Computed values

compound	space group	case	lab value	method	remark	result
Ni3Sb	P63/mmc	at 10 GPa	Ni3Sb (Pmmn) at ambient pressure: volume 13.02 Å³/atom (diffraction)	r2SCAN	-	atomic volume 12.0 A^3/atom
Rb4KNaBi2	P-6m2, no. 187	-	-	r2SCAN	-	formation energy -0.49 eV per atom
Ni3Cu3Ga2	Pmmm	-1.5% biaxial strain in the (010) plane	-	r2SCAN	-	D(E) averaged from about 0.2 eV below to about 0.2 eV above EF 0.355 states/eV per atom; E(ε) − E(0) 4.080 meV atom⁻¹; direction-averaged in-plane stress σip (positive for tension) -3.952 GPa
InAl3NSb3	Pmm2, no. 25	-	-	LDA	doubtful: the cells may differ in a second way, such as a distortion that only some of them made, so their differences needn't come from the stated change	calculated band gap 0.00 eV
AlGaNb2O8	Cm	-	-	G0W0+BSE	-	binding energy of the first direct exciton 1.063 eV; EX (lowest bright state) 4.989 eV; real part of the complex refractive index at 589 nm with excitonic effects 2.070
IrAl8	I4/mmm, no. 139	at p = 10 GPa	-	r2SCAN	-	atomic volume 14.2 A^3/atom
Ti3W3C4	P3m1, no. 156	-	-	HSE06	-	D(E) averaged from about 0.2 eV below to about 0.2 eV above EF 0.487 states/eV per atom
Sc2Sn3N4	P-3m1	-	-	LDA	-	atomic volume 13.7 A^3/atom